Calculated properties

Crystal  Space group  Functional  Remark  Theoretical energy band gap [eV]  experiment
Sc3InO6  Ia-3  DFT-HSE06  -  4.66  -
YAlTe2Cl2  P2/c  DFT-HSE06  -  3.13  -
Rh2H  R-3m  DFT-r2SCAN  -  0.00  -
IrTe3  P2_1/c  r2SCAN+rVV10  -  0.00  -
smithite (AgAsS2)  C2/c  DFT-HSE06  -  2.15  band gap 1.95 eV (powder, diffuse reflectance absorption edge)
ZnIn2SiN4  Pc  DFT-r2SCAN  -  1.39  -
ordered Mg0.5Cd0.5Sn0.5Ge0.5P2  I-4  DFT-HSE06  -  1.98  -
SrTa3O6  Immm  DFT-r2SCAN  -  0.00  -
BeSnN2  Pna2_1  DFT-HSE06  -  2.56  -
AgNbO3  R3c  DFT-r2SCAN  -  2.41  AgNbO3 (phase not stated): band gap 2.7 eV
ordered MgSe0.2S0.8  I4/mmm  DFT-HSE06  -  3.51  -
chalcopyrite CdSiAs2  I-42d  HSEsol  -  1.54  band gap 1.55 eV (chalcopyrite, 298 K, direct)
PbSnGeTe3  P3m1  DFT-HSE06  -  0.73  -
Ni8Pd  I4/mmm  DFT-r2SCAN  -  0.00  -
HgGa2Te4  P2_12_12_1  G0W0 with spin-orbit coupling  -  1.23  -
Be2GeS4  I-42m  DFT-HSE06  -  3.13  -
Sc2Si4O11  C2/c  an optimally tuned hybrid  -  8.50  -
BiMgSiF9  R3c  rev-vdW-DF2  -  6.00  -
HoRuAsO  P4/nmm  DFT-r2SCAN  4f levels left out  0.00  -
InSbS4  P2/m  DFT-HSE06  -  1.12  -
Na3Nb3MoTe8  P6_3/mmc  DFT-HSE06  -  1.05  -
KYSnS4  P21/c  HSEsol  -  1.99  -
Ir3AlSi3  P4_12_12  DFT-r2SCAN  -  0.38  -
Zn3AsI3  Pmm2  DD-r2SCANH with spin-orbit coupling  -  3.01  -